Simulation summary

1. LaSF (P4/nmm): r²SCAN+rVV10 calculated band gap 1.82 eV [experiment: optical gap = 2.8 eV (at an unstated temperature)]
2. Fe3Al(111)/SrF2(111): r²SCAN+rVV10 (remark: this method failed a lab check: work of separation) ideal work of separation 1.26 J/m2